crystal & space group & system & lab value & theory & atomic volume [Å3/atom] \\
\hline
Sr$_{2}$NiB$_{2}$O$_{6}$ & P2$_{1}$/c & - & - & PBE+U & 12.9 \\
ScInGa$_{2}$O$_{6}$ & R3 & - & - & r2SCAN & 10.9 \\
MgZn$_{2}$S$_{3}$ & Cm & ordered Imm2 structure & - & LDA & 19.7 \\
ordered Mg$_{0.5}$Zn$_{0.5}$O & Pmmn & (010) in-plane biaxial strain of -2% & - & rigid-ion Morse (force field) & 9.1 \\
TlBi$_{2}$ & P6/mmm & - & - & MACE-MPA-0 (machine-learned potential) & 32.3 \\
Ru$_{3}$NiGeSi$_{3}$ & Pm & - & - & PET-OMat-S (machine-learned potential) & 13.7 \\
2H-SnS$_{2}$ & - & under uniaxial strain of -3.6% in the [1$\bar{1}$00] direction & - & PBE+D3 & 23.0 \\
EuMn$_{2}$Zn$_{10}$ & Cmcm & - & - & PBE+U & 16.5 \\
YAg$_{2}$ & I4/mmm & - & - & PBE & 21.7 \\
Pb6HgZnSe8 & P2/m & - & - & GFN1-xTB (tight binding) & 25.1 \\
8H-ZnS & P63mc & -2% biaxial strain in the (0001) plane & unstrained ZnS (8-layer polytype, P63mc): volume = 19.71 Å³/atom (diffraction) & PET-OMAD-S (machine-learned potential) & 18.7 \\
ordered W$_{0.5}$Mo$_{0.5}$O$_{3}$ & P4cc & (001) in-plane biaxial strain of -0.5% & - & SevenNet-0 (machine-learned potential) & 14.2 \\
Pb$_{2}$SnTiO$_{6}$ & R3m & under uniaxial strain of -1.6% in the [0001] direction & - & PET-OMat-S (machine-learned potential) & 13.4 \\
Na3CuI4 & R-3m & at 1 GPa & - & MACE-MPA-0 (machine-learned potential) & 30.1 \\
LaScO$_{3}$ & P3m1 & - & LaScO3 (Pnma): volume = 13.31 Å³/atom (diffraction) & SevenNet-l3i5 (machine-learned potential) & 14.2 \\
In2NP & P3m1 & +1.6% uniaxial strain along [1-100] & - & MACE-MPA-0 (machine-learned potential) & 20.7 \\
InGa3N3As & P3m1 & - & - & PET-OMAD-S (machine-learned potential) & 14.9 \\
ScInAlN$_{3}$ & P3m1 & (0001) in-plane biaxial strain of -0.5% & - & PET-OMAD-S (machine-learned potential) & 10.6 \\
TeBr2 & P42/mnm & at 4 GPa & - & rev-vdW-DF2 & 33.0 \\
AuGaO$_{2}$ & R$\bar{3}$m & - & - & MACE-MPA-0 (machine-learned potential) & 12.6 \\
GaB$_{2}$P$_{3}$ & Cmc2$_{1}$ & (100) in-plane biaxial strain of +1.2% & - & PBE+D3(BJ) & 14.6 \\
LuMn$_{4}$Al$_{8}$ & I4/mmm & pressurized to 4 GPa & - & PBEsol & 13.7 \\
Sn2Ga2Te5 & P-3m1 & - & - & LDA & 27.9 \\
HfNb$_{3}$N$_{4}$ & Pm$\bar{3}$m & - & - & PBEsol & 10.7 \\
ZrTa$_{6}$C$_{7}$ & R$\bar{3}$m & (0001) in-plane biaxial strain of -0.75% & - & PBEsol & 11.1 \\
Ni$_{6}$GaSi & P4/mmm & - & - & LDA & 10.4 \\
CaTa$_{2}$O$_{6}$ & P4$_{2}$/mnm & - & CaTa2O6 (Pnma): volume = 12.41 Å³/atom (diffraction) & PBE & 12.9 \\
TiNbN$_{2}$ & C2/m & under uniaxial strain of -0.75% in the [010] direction & - & PET-MAD-S 1.6 (machine-learned potential) & 10.1 \\
CuSnO$_{2}$ & Imma & (100) in-plane biaxial strain of +2% & - & PBEsol & 17.3 \\
Fe6CoPt & P4/mmm & +0.5% biaxial strain in the (001) plane & - & EAM (force field) & 11.5 \\
ordered Hg$_{0.5}$Mg$_{0.5}$Se$_{0.5}$Te$_{0.5}$ & Pmm2 & - & - & PET-OMAD-S (machine-learned potential) & 30.6 \\
Ga2AlP3 & Cmc21 & - & - & GFN1-xTB (tight binding) & 22.1 \\